Within r²SCAN, D019 Mg3Sn is found to have a cell volume per atom of 22.2 Å³ per atom.
Mobile holes (h⁺) in RuIn3 (space group #136) was studied in r²SCAN with spin–orbit coupling (remark: The undoped crystal's own electrons and holes change the coefficient by 10 μV/K or more up to 10¹⁹ per cm³ at 600 K and up to 10²⁰ at 900 K, and the second set's often at heavier doping and lower temperature too. Those values hang on the gap, and on giving electrons and holes the same relaxation time. HSE06 gives these bands a gap of 0.56 eV), where its thermoelectric power (TEP) at 900 K with doping of 1e+18 per cubic centimetre equals 170 uV/K, its thermoelectric power (TEP) at 900 K with doping of 1e+19 per cubic centimetre equals 194 uV/K, its thermoelectric power (TEP) at 900 K with doping of 1e+20 per cubic centimetre equals 257 uV/K and its thermoelectric power (TEP) at 900 K with doping of 1e+21 per cubic centimetre equals 136 uV/K.
thortveitite-type Y2Si2O7 (T = 300 K) was studied in r²SCAN, where its κph equals 8.5 W/(m K), its kL (no isotope scattering) equals 8.5 W/(m K), its lattice thermal conductivity κL for 100 nm grains equals 5.5 W/(m K), its phonon thermal diffusivity equals 3.9 mm²/s, its ρc_v equals 2.18 MJ/(m³ K) and its anharmonic linewidth/frequency (heat-capacity-weighted, %) equals 1.7. Experiment gives Y2Si2O7 (C2/m) a thermal conductivity of 6.3 W/(m K) (polycrystal, 295 K, steady-state thermoreflectance).
BaZnBe2(BO3)2F2 (space group P-3) was studied in HSE, where its high-frequency dielectric constant equals 2.82, its refr. index equals 1.68, its birefringence equals 0.060, its normal-incidence reflectivity from ε∞ equals 0.064 and its electronic polarizability volume equals 12.7 Å³ per formula unit.
Within r²SCAN, GePN3 (space group #4) (T = 300 K) is found to have a cubic force at classical thermal amplitudes (% of harmonic) of 12, a four-phonon share of heat-carrying phonon scattering in per cent of 3 and a percentage of lattice thermal conductivity from wave-like tunnelling of 0.00.
Within r²SCAN+rVV10, MnPSe3 (space group C2/m) is found to have a phonon free energy Fph(50 K) of 34 meV per atom, a phonon free energy Fph(100 K) of 29 meV per atom, a phonon free energy Fph(200 K) of 9 meV per atom, a phonon free energy Fph(298 K) of -22 meV per atom, a phonon free energy Fph(600 K) of -159 meV per atom and a phonon free energy Fph(1000 K) of -399 meV per atom.
Within r²SCAN+rVV10, Ce4As3 (space group #220) is found to have a cell volume per atom of 26.6 Å³ per atom.
Within r²SCAN+U and HSE06, Cu3TiO4 (space group #14) is found to have a frequency of the highest polar LO mode of 733 cm-1.
Electrons as charge carriers in CdBeSe2 (space group #8) was studied in r²SCAN with spin–orbit coupling, where its maximum power factor divided by relaxation time at 300 K equals 1.7 ×10¹⁰ W/(m K² s), its maximum power factor divided by relaxation time at 600 K equals 4.6 ×10¹⁰ W/(m K² s) and its maximum power factor divided by relaxation time at 900 K equals 8.2 ×10¹⁰ W/(m K² s).
USiO4 (space group I41/amd) was studied in r²SCAN+U and HSE06, where its frequency of the strongest IR mode equals 815 cm-1, its IIR of the strongest band equals 2711 km/mol, its sum of IR intensities equals 6326 km/mol and its frequency of the highest polar LO mode equals 1037 cm-1.
Within r²SCAN, KBrO3 (space group #160) is found to have an excess energy of the non-polar reference phase over the polar crystal of 536 meV per atom.
Within r²SCAN, K3Cu3As2 (space group #166) is found to have a high-frequency dielectric constant of 7.05, an ε_ion of 4.27, a refr. index of 2.66, a birefringence of 0.438, a normal-incidence reflectivity from ε∞ of 0.205 and an electronic polarizability volume of 31.2 Å³ per formula unit.